We ran PET-OMat-S (machine-learned potential) on HfZrAs3Se [P4mm] (+1% biaxial strain in the (110) plane) and found that its volume is 19.8 Å³/atom.

When CrHf₃N₇Nb₃ [Cm] (-1.5% biaxial strain in the (010) plane) is calculated with DFT-LDA, the volume is 10.3 Å³/atom.

We ran r2SCAN meta-GGA on N₄Nb₂TaZr [P6̄m2] (-3% uniaxial strain along [0001]) and found that its mean transverse strain is 0.648 %.

When zinc-blende CdS [F4̄3m] is calculated with CHGNet 0.3.0 (machine-learned potential), the volume is 26.2 Å³/atom. Measurements on it find a volume of 24.81 Å³/atom (diffraction).

We ran revPBE on SC16 AsGa [Pa3̄] (at 1 GPa) and found that its volume is 22.5 Å³/atom. Experimentally, AsGa (F-43m) at ambient pressure has a volume of 22.59 Å³/atom (diffraction).

When GeLi₂O₃ [Cmc2₁] is calculated with HSE06@PBE, the calculated band gap is 5.56 eV. Measurements on it find an optical gap of 6.0 eV.

When CdLu₂S₄ [Fd3̄m] is calculated with optB88-vdW, the formation energy is -1.91 eV/atom.

When MoSeTe₃V [P3m1] is calculated with rev-vdW-DF2 (remark: doubtful), the density of states within about 0.2 eV of the Fermi level is 0.286 states/eV per atom and the spin polarisation near the Fermi level is -15.19 %.

We ran PET-OMAD-S (machine-learned potential) on Al6P5N [P31m] and found that its volume is 18.3 Å³/atom.

We ran DFT-LDA on Al₂SeTe [R3m] and found that its bulk modulus is 29 GPa.

We ran GGA-PBE on Zn4InGaO7 [P63/mmc] (-1.2% biaxial strain in the (0001) plane) and found that its volume is 12.2 Å³/atom.

When Mg₂SSe₃Zn₂ [P3m1] (-1% biaxial strain in the (0001) plane) is calculated with GGA-PBEsol, the energy relative to the unstrained cell is 1.664 meV/atom and the mean in-plane stress, positive in tension is -1.078 GPa.